When galena (lead monosulfide) in Fm-3m, No. 225 is calculated with PET-MAD-S 1.6 (machine-learned potential), the volume is 27 Å³/atom. In the lab, it shows a volume of 26.15 Å³/atom (diffraction). We ran MACE-MPA-0 (machine-learned potential) on orthorhombic PdSn and found that its volume is 20 Å³/atom. As measured, it has a volume of 18.74 Å³/atom (diffraction). We ran DFT (PBEsol) on Y2Si3Ge3 in Amm2, No. 38 (1/1 SL) and found that its volume is 19 Å³/atom. When rock-salt CaO in Fm-3m is calculated with DFT (PBEsol), the volume is 14 Å³/atom. In the lab, CaO (Fm-3m) shows a volume of 13.95 Å³/atom (298 K, diffraction). When Na2SrSeS in P-3m1 (4 + 4 superlattice) is calculated with PET-OMat-S (machine-learned potential), the volume is 27 Å³/atom. We ran DFT (r2SCAN) on CoNiIr4Si4 in P-3m1 (1 + 1 superlattice) and found that its volume is 13 Å³/atom. When AgAuO2 in P2/m, No. 10 (1/1 SL) is calculated with r2SCAN+D3(BJ), the volume is 14 Å³/atom. When TiGeO4 in P21 (2 + 2 superlattice) is calculated with MACE-MPA-0 (machine-learned potential), the volume is 19 Å³/atom. We ran DFT (PBEsol) on CrB in Cmcm and found that its volume is 8 Å³/atom. Experiment gives it a volume of 8.50 Å³/atom (diffraction). We ran PET-OMAD-S (machine-learned potential) on TiPd2Al in P63/mmc and found that its volume is 16 Å³/atom. When Co2SiGe in C2/m, No. 12 (2/2 SL) is calculated with PET-OMat-S (machine-learned potential), the volume is 13 Å³/atom. We ran DFT (r2SCAN) on Ta2Nb5V5 in P2/m (1 + 1 superlattice) and found that its volume is 16 Å³/atom. We ran DFT (PBEsol) on CoPdSi2 in P2_1, No. 4 and found that its volume is 12 Å³/atom. We ran DFT (PBEsol) on Mn2Co2SiGe in P-6m2, No. 187 (1/1 SL) and found that its volume is 11 Å³/atom. We ran DFT (r2SCAN) on BaPt2Cu2Au in Cccm, No. 66 and found that its volume is 19 Å³/atom. When LiLa2AuO2S2 in P-4m2, No. 115 is calculated with DFT (PBEsol), the volume is 17 Å³/atom. When MoWSiGe3 in Amm2, No. 38 (1/1 SL) is calculated with DFT (PBEsol), the volume is 14 Å³/atom. When Ga4P2SbAs in Cm (1 + 1 superlattice) is calculated with DFT (LDA), the volume is 22 Å³/atom. When TaIr3 in P6_3/mmc, No. 194 is calculated with DFT (PBEsol), the volume is 15 Å³/atom. Measurements on TaIr3 (Pm-3m) find a volume of 14.70 Å³/atom (diffraction). We ran PET-OMat-S (machine-learned potential) on Fe6SiGe in Pm-3 (1 + 1 superlattice) and found that its volume is 12 Å³/atom. We ran DFT (r2SCAN) on WC2 in R-3m, No. 166 and found that its volume is 9 Å³/atom. When Zr2Ta2Pt4SiGe3 in P1, No. 1 (2/2 SL) is calculated with DFT (r2SCAN), the volume is 16 Å³/atom. When NbSeS in C2/m, No. 12 is calculated with r2SCAN+D3(BJ), the volume is 21 Å³/atom. When ScGaInAlN4 in Pm (1 + 1 superlattice) is calculated with PET-OMAD-S+D3(BJ) (machine-learned potential), the volume is 13 Å³/atom.